Q: What does r²SCAN give for Co1 Ru2 Ta1 (space group P4/mmm)?
A: The volume per atom is 14 Å³ per atom.

Q: What does r2SCAN+U give for Fe4 O5 (space group C2)?
A: The maximum local magnetic moment is 3.77 Bohr magnetons, the saturation magnetisation μ_0M_s is 0.00 T and the energy of the lowest non-ferromagnetic order relative to the ferromagnetic state is -171 meV per magnetic atom.

In experiments on Co1 Ga2 Mn1 (Fm-3m), the volume is 12.47 Å³/atom (diffraction).
Q: What does r²SCAN give for Co1 Ga2 Mn1 (space group P4/mmm)?
A: The volume per atom is 13 Å³ per atom.

Q: What does r2SCAN (on a learned potential's structures, which DFT didn't relax again where its forces were small, with any size correction from that potential's own relaxations) give for O7 Ti2 Y2 (space group C2/m) (ion: O, by: vacancy, directions: 1)?
A: The E_m(V_O) along the lowest-barrier path is 1.68 eV.